Within DFT-PBEsol, C substituting for N in rock-salt ZrN (space group Fm-3m) (25% C) is found to have a mean density of states in a window of roughly ±0.4 eV centred on E$_{F}$ of 0.285 states/eV per atom.

Tin-site cadmium (CdSn) in BiSnCu$_{2}$ (space group P$\bar{6}$m2, No. 187) (1 in 8) was studied in PET-MAD-S 1.6 (machine-learned potential), where its substitution energy E$_{sub}$ equals 0.2 eV.

In experiments on the (110) surface of Nb (Im-3m), the work function is 4.63 eV ((110) face). Within optB86b-vdW, bcc columbium (1 1 0) (6.9 Å film) is found to have a work function of 4.8 eV.

Within DFT-PBE, lithium-site lead (PbLi) in ferroelectric lithium metaniobate (1 in 8) is found to have a substitution energy E$_{sub}$ of 4.4 eV.

Within DFT-PBE, sulfur-site selenium (SeS) in CdIn$_{2}$S$_{4}$ (cadmium thioindate) (space group I4$_{1}$/amd, No. 141) (1 in 16) is found to have an a of 7.820 Å, a lattice constant c of 11.04 Å, an average nearest-neighbor distance at the 4-coordinate dopant site of 2.722 Å and a change in cell volume per atom of 0.950 %.

CaCu5-type lanthanum pentanickel was studied in DFT-PBE, where its mean density of states in a window of roughly ±0.4 eV centred on E$_{F}$ equals 1.114 states/eV per atom, its spin polarisation of the electronic states near the Fermi level equals -18.85 % and its highest spin moment of any atom equals 0.219 Bohr magnetons.

Within DFT (LDA), KLaTi2O6 (space group I-42m) is found to have an atomic volume of 11 Å³/atom.

Within DFT-r2SCAN, neutral hydrogen at an interstitial site (H$_{i}$) in ZrOSe (space group P4/nmm, No. 129) (24-atom cell, from the pure elements) is found to have an energy of formation of 2.2 eV.

SnOS (space group P2$_{1}$3, No. 198) was studied in DFT (LDA), where its atomic volume equals 15 Å³/atom.

A 2D form of FePS$_{3}$ (iron thiophosphate) was studied in DFT-PBEsol, where its formation energy equals -0.3 eV per atom.

A (11$\bar{2}$0) slab of AgGaO$_{2}$ (silver gallate) (space group P3m1, No. 156) (4.7 Å film) was studied in DFT-PBEsol, where its surface formation energy equals 0.3 J/m2.

Within DFT (LDA), MoTiC (11$\bar{2}$0) (space group P3m1, No. 156) (4.5 Å film) is found to have a work function of 3.8 eV.

NiPdSi$_{2}$ (space group Pmn2$_{1}$, No. 31) was studied in optB86b-vdW, where its mean density of states in a window of roughly ±0.2 eV centred on E$_{F}$ equals 0.290 states/eV per atom.

Within DFT-PBEsol, sulfur-site phosphorus (PS) (next to 1 Mg and 3 Zn) in ZnCdMg$_{2}$S$_{4}$ (space group R3m, No. 160) (1 in 16) (remark: doubtful) is found to have a calculated width of the largest electronic gap close to E$_{F}$ of 1.688 eV.

Tungsten-site chromium (CrW) (next to 6 S) in W$_{2}$S$_{3}$Se (space group P3m1, No. 156) (1 in 8) was studied in PBE+D3(BJ) (remark: doubtful), where its a equals 3.171 Å, its lattice constant c equals 12.25 Å, its average nearest-neighbor distance at the 6-coordinate dopant site equals 2.336 Å and its change in cell volume per atom equals -1.143 %.

RuNi (1 1 0) (space group P4/mmm, No. 123) (5.4 Å film) was studied in RPBE (remark: doubtful: it includes the strain energy of another functional's geometry), where its surface formation energy equals 2.4 J/m2.

Within vdW-DF-C09, a neutral vacant tantalum site (VTa) (site 2 of 3) in Al$_{2}$Ta$_{3}$TiC$_{2}$ (space group P3m1, No. 156) (32-atom cell) is found to have a mean density of states in a window of roughly ±0.4 eV centred on E$_{F}$ of 0.353 states/eV per atom.

Within DFT-HSE06, Al$_{2}$CrMnO$_{4}$Cl$_{4}$ (space group Fmm2, No. 42) is found to have a highest spin moment of any atom of 3.373 Bohr magnetons.

A sheet of BaSnF4 was studied in HSE06@PBE, where its E$_{vac}$ − E$_{VBM}$ equals 6.2 eV.

Within AM05, titanium-site magnesium (MgTi) (next to 10 Pd and 4 Ti) in Pd$_{5}$Ti$_{3}$ (space group P4/mmm, No. 123) (1 in 12) (remark: doubtful: it includes the strain energy of another functional's geometry) is found to have a substitution energy E$_{sub}$ of 0.8 eV.

PtZrSi$_{2}$ (1 0 0) (space group Pmn2$_{1}$, No. 31) (4.1 Å film) was studied in rev-vdW-DF2, where its mean density of states in a window of roughly ±0.2 eV centred on E$_{F}$ equals 0.453 states/eV per atom.

Within r²SCAN+rVV10, anti-NiAs-type niobium(III) nitride is found to have a mean density of states in a window of roughly ±0.2 eV centred on E$_{F}$ of 0.180 states/eV per atom and a Fermi velocity averaged over the Fermi surface of 4.571 10⁵ m/s.

Within MACE-MPA-0 (machine-learned potential), Cu$_{3}$Ca$_{2}$O$_{5}$ (space group Immm, No. 71) is found to have a formation energy of -1.6 eV per atom.

When Mo (Im-3m) is measured, the mean surface energy is 1.96 J/m² (solid-vapor, at the melting point). Within DFT-r2SCAN, the (001) surface of Mo (space group Im-3m) (9.5 Å film) (remark: doubtful: it includes the strain energy of another functional's geometry) is found to have a surface formation energy of 3.4 J/m2.